Computed values

When monoclinic Ti<sub>4</sub>CuAgAl<sub>6</sub> in C2/m is calculated with DFT (PBEsol), the formation energy is -0.37 eV/atom. When wakefieldite (YVO<sub>4</sub>) is calculated with MACE-MPA-0+D3(BJ) (machine-learned potential) (remark: without LO-TO splitting), the highest zone-center phonon is 881 cm-1. As measured, it has a highest zone-centre phonon of 891 cm⁻¹ (powder, FT-Raman). We ran DFT-LDA on SrPb4Se5 in Immm (remark: doubtful) and found that its electron effective mass is 0.19 m_e. We ran vdW-DF-cx on orthorhombic ZrAgInSn in Pmmm and found that its density of states within about 0.2 eV of the Fermi level is 0.371 states/eV per atom and its mean Fermi velocity is 6.169 10⁵ m/s. When orthorhombic Li<sub>2</sub>GeSSe<sub>2</sub> in Cmc2<sub>1</sub> is calculated with PBEsol+D3, the volume is 21.8 Å³/atom. When Hf3N4 in C2/m is calculated with AM05 (remark: doubtful: it includes the strain energy of another functional's geometry), the formation energy is -1.93 eV/atom. We ran r2SCAN meta-GGA on ilmenite-type LiNbO<sub>3</sub> in R-3 (-2% (11-20) biaxial strain) and found that its volume is 10.8 Å³/atom. Measurements on unstrained LiNbO3 (R-3) find a volume of 11.26 Å³/atom (diffraction). We ran r2SCAN meta-GGA on orthorhombic SnSTe in I2<sub>1</sub>2<sub>1</sub>2<sub>1</sub> (under uniaxial strain of -1% in the [100] direction) and found that its lowest optical phonon at the zone centre (negative if imaginary) is 14.75 cm⁻¹. We ran r2SCAN meta-GGA on cubic CoIn in Pm-3m and found that its magnetic moment is 0.39 μB/atom. When KLi2AcAs2 in C2/m is calculated with SCAN+rVV10, the calculated band gap is 1.33 eV. We ran DFT (PBEsol) on CN in Pnnm (+1% uniaxial strain along [010], other dimensions held) (remark: without LO-TO splitting) and found that its highest zone-center phonon is 1324 cm-1. When unstrained CN (Pbca) is measured, the highest zone-centre phonon is 2340 cm⁻¹ (20 K, Raman spectroscopy). We ran DFT-LDA on hexagonal Pt<sub>3</sub>Cd in P-6m2 and found that its calculated band gap is 0.00 eV. We ran DFT (PBEsol) on monoclinic PdCu<sub>2</sub> in C2/m (under uniaxial strain of -1.2% in the [100] direction) and found that its lowest optical phonon at the zone centre (negative if imaginary) is 110.4 cm⁻¹. We ran DFT-LDA on tetragonal Ag<sub>2</sub>TeI<sub>4</sub> in I4/m and found that its calculated band gap is 1.43 eV. When monoclinic Rb<sub>6</sub>Cl<sub>2</sub>IBr<sub>3</sub> in C2 is calculated with r2SCAN meta-GGA, the formation energy is -2.08 eV/atom. When AgAlO2 in P3m1 is calculated with EV93, the mean electronic relative permittivity is 5.247, the long-wavelength refractive index (mean over directions) is 2.291 and the birefringence (extraordinary less ordinary index) is 0.159. When hexagonal CsVCl<sub>3</sub> is calculated with DFT-LDA (remark: not the ground state), the largest spin moment on one atom is 2.189 μB. When it is measured, the ordered moment is 1.97 μB (for V, neutron diffraction). When tetragonal KNi<sub>2</sub>Se<sub>2</sub> in I4/mmm is calculated with r2SCAN meta-GGA, the calculated band gap is 0.00 eV. Measurements on it find a band gap of 0 eV (metallic, no gap). We ran rMS-RPBEl on NaAlSe2O8 in C2/m and found that its formation energy is -1.20 eV/atom. When triclinic BaAl<sub>2</sub>SiSe<sub>6</sub> in P1 (-1.2% (010) biaxial strain) is calculated with HSE06 hybrid DFT, the volume is 26.5 Å³/atom. When orthorhombic Ga<sub>4</sub>NP<sub>3</sub> in Pmm2 is calculated with HSEsol, the volume is 17.4 Å³/atom. We ran DFT (PBEsol) on rhombohedral CdTlAsSe in R3m and found that its lowest optical phonon at the zone centre (negative if imaginary) is 30.22 cm⁻¹. We ran r2SCAN meta-GGA on orthorhombic In<sub>5</sub>NP<sub>3</sub>As in Imm2 (under uniaxial strain of -1% in the [100] direction) and found that its longest distance from N to its first shell of neighbours is 2.283 Å and its mean transverse strain is 0.304 %. We ran PET-OMAD-S (machine-learned potential) on CuAu-I ordered In<sub>0.5</sub>Ga<sub>0.5</sub>As in P-4m2 and found that its mean lattice thermal conductivity at 300 K is 15.41 W/(m K), its lattice thermal conductivity across the c axis at 300 K is 15.83 W/(m K), its lattice thermal conductivity along the c axis at 300 K is 14.58 W/(m K) and its mean lattice thermal conductivity at 300 K with a single isotope of each element is 15.48 W/(m K). When In0.5Ga0.5As (alloy, F-43m) is measured, the thermal conductivity is 0.05 W/(cm K) (polycrystal, lattice part, minimum of the alloy series).